LDA run on Fe-Pt-Ni compound Fe2PtNi9 [P4/mmm, tetragonal], -2% uniaxial deformation along [100] finished: calculated band gap = 0.0 eV
HSE06 run on ordered PbZr0.5Ti0.5O3 [P4mm, tetragonal], biaxial ε_∥ = -1%, (001) plane finished: calculated band gap = 3.8 eV
PBEsol run on wurtzite zinc telluride finished: calculated band gap = 1.3 eV [experiment: ZnTe (P63mc): band gap = 2.3 eV (nanostructure, micro-photoluminescence of single nanowires at room temperature)]
PBE0@PBE run on aluminum tantalate [P-4m2, tetragonal], at 4.5 GPa finished: calculated band gap = 5.7 eV
PBEsol run on Sr2TiSnO6 [P4/mmm] finished: calculated band gap = 1.9 eV
PBE run on AuPS4 [I-4, tetragonal] finished: calculated band gap = 0.0 eV
PBEsol run on Ca-Ti-Mn-Bi compound Ca2TiMnBi4 [P-4m2, tetragonal] (remark: doubtful) finished: calculated band gap = 0.0 eV
PBE run on chalcopyrite ZnGeAs2 [I-42d], -3% uniaxial strain along [001], other dimensions held (remark: doubtful: the gap is so narrow that the bands may be crossed or inverted) finished: calculated band gap = 0.0 eV [experiment: unstrained ZnGeAs2 (chalcopyrite, I-42d): band gap = 1.15 eV (at Γ)]
LDA run on rubidium cadmium antimonide (RbCdSb) [P4/nmm, tetragonal] finished: calculated band gap = 0.0 eV
HSE06@PBE run on monoclinic gallium oxide, biaxial ε_∥ = +3%, (100) plane finished: calculated band gap = 3.8 eV [experiment: unstrained Ga2O3 (monoclinic, C2/m): band gap = 4.9 eV]
r2SCAN run on Ge3Sc2Se3Te3 [C2/m, monoclinic] finished: calculated band gap = 0.5 eV
GLLB-SC run on ordered W0.5Mo0.5Te2 [P-6m2, hexagonal], biaxial ε_∥ = +4.5%, (0001) plane finished: calculated band gap = 0.4 eV
HSE06@PBE run on ordered AlP0.25As0.75 [P-43m, cubic], +2% uniaxial deformation along [001] finished: calculated band gap = 1.9 eV
HSE06 run on Sb2OSe2 [P4/nmm, tetragonal] (remark: doubtful: the gap is so narrow that the bands may be crossed or inverted) finished: calculated band gap = 0.1 eV
HSE06@PBE run on iridium hydride (IrH3) [R-3c, rhombohedral] finished: calculated band gap = 1.7 eV
r2SCAN run on Cu-In compound CuIn [R-3m, rhombohedral], at 5 GPa finished: calculated band gap = 0.0 eV
GW (G0W0 from PBE) run on cubic potassium niobate finished: calculated band gap = 2.4 eV
PBE run on ordered In0.5Al0.5P0.5Sb0.5 [Pmm2, orthorhombic], at 1.5 GPa finished: calculated band gap = 0.0 eV
PBE run on gallium nitride, biaxial ε_∥ = -1%, (0001) plane finished: calculated band gap = 2.0 eV [experiment: unstrained GaN (hexagonal, P63mc): band gap = 3.4 eV]
HSE06@PBE run on Ge2As2Te5 [P-3m1] finished: calculated band gap = 0.5 eV
LDA run on gold thallium iodide (AuTlI4) [P2_1/c, monoclinic], biaxial ε_∥ = +1.5%, (001) plane finished: calculated band gap = 0.0 eV
r2SCAN+rVV10 run on lead tin oxide (Pb3SnO4) [Pm, monoclinic], biaxial ε_∥ = -1%, (001) plane finished: calculated band gap = 1.9 eV
HSE06@PBE run on ordered MoS0.5Se1.5 [P3m1, trigonal], (0001) plane strained biaxially by +2%, remaining dimensions unchanged finished: calculated band gap = 1.0 eV
r2SCAN run on ordered Ga0.75In0.25Sb [P3m1, trigonal] (remark: doubtful: so small a gap may close between the k-points) finished: calculated band gap = 0.0 eV [experiment: Ga0.75In0.25Sb (alloy, F-43m): band gap = 0.5 eV (polycrystal, 300 K, electrical and optical)]